Simulation summary

1. rhombohedral V<sub>2</sub>TaC<sub>2</sub> (R-3m): SevenNet-0 (machine-learned potential) wavenumber of the lowest-lying optical phonon at the Brillouin zone centre (negative if imaginary) 130.6 cm-1
2. SrCdBiF (P4/nmm), -2% uniaxial strain along [110]: HSE06 wavenumber of the lowest-lying optical phonon at the Brillouin zone centre (negative if imaginary) 47.55 cm-1
3. BeCd3TeS3 (R3m), on the lattice of BeHg3TeS3: GAM (remark: doubtful: this method may have relaxed the cell to another structure than the given one) wavenumber of the lowest-lying optical phonon at the Brillouin zone centre (negative if imaginary) 39.93 cm-1
4. rhombohedral InAg<sub>2</sub>NaCl<sub>6</sub> (R3): WC wavenumber of the lowest-lying optical phonon at the Brillouin zone centre (negative if imaginary) 43.97 cm-1
5. tetragonal GaZn<sub>2</sub>Ti<sub>3</sub> (P4/mmm), +0.75% biaxial strain in the (001) plane: PET-OMat-S (machine-learned potential) wavenumber of the lowest-lying optical phonon at the Brillouin zone centre (negative if imaginary) 102.6 cm-1
6. PdNiAuIn (Pmmm), -3% biaxial strain in the (001) plane, other dimensions held: r2SCAN wavenumber of the lowest-lying optical phonon at the Brillouin zone centre (negative if imaginary) 99.46 cm-1
7. tetragonal InTa<sub>3</sub> (P4/mmm), -2.4% biaxial strain in the (100) plane: HSE06 wavenumber of the lowest-lying optical phonon at the Brillouin zone centre (negative if imaginary) 108.2 cm-1
8. monoclinic Nb<sub>3</sub>WSi<sub>3</sub>Ge (Pm): PET-OMat-S (machine-learned potential) wavenumber of the lowest-lying optical phonon at the Brillouin zone centre (negative if imaginary) 64.15 cm-1
9. tetragonal BiIn<sub>2</sub>AgS<sub>2</sub> (I-4m2): LDA wavenumber of the lowest-lying optical phonon at the Brillouin zone centre (negative if imaginary) 11.69 cm-1
10. MgAg2SnSe4 (I-42m), -0.5% biaxial strain in the (100) plane: HSE06 wavenumber of the lowest-lying optical phonon at the Brillouin zone centre (negative if imaginary) 37.84 cm-1
11. trigonal Zn<sub>5</sub>CdSe<sub>6</sub> (P3m1): r2SCAN wavenumber of the lowest-lying optical phonon at the Brillouin zone centre (negative if imaginary) 27.92 cm-1, average κ<sub>L</sub> at 300 K 7.739 W/(m K), lattice contribution to the thermal conductivity normal to the c axis at 300 K 8.978 W/(m K), average κ<sub>L</sub> at 300 K (isotopically pure) 8.066 W/(m K); vs measured: Zn5CdSe6 (alloy, F-43m): thermal conductivity 3.946 W/(m K) (295 K, photopyroelectric diffusivity and effusivity)
12. hexagonal Ag<sub>2</sub>Rb<sub>2</sub>SeTe (P-6m2), -3% biaxial strain in the (10-10) plane: PET-MAD-S 1.6 (machine-learned potential) wavenumber of the lowest-lying optical phonon at the Brillouin zone centre (negative if imaginary) 41.99 cm-1